At the N12 level, Ni3Sn4 (space group C2/m) shows a V/N of 17.3 A^3/atom. When it is measured, the volume is 17.86 Å³/atom (diffraction).
At the r²SCAN level, KSbN2 (space group #227) (remark: doubtful: two programs disagree under PBEsol) shows a V/N of 21.6 A^3/atom.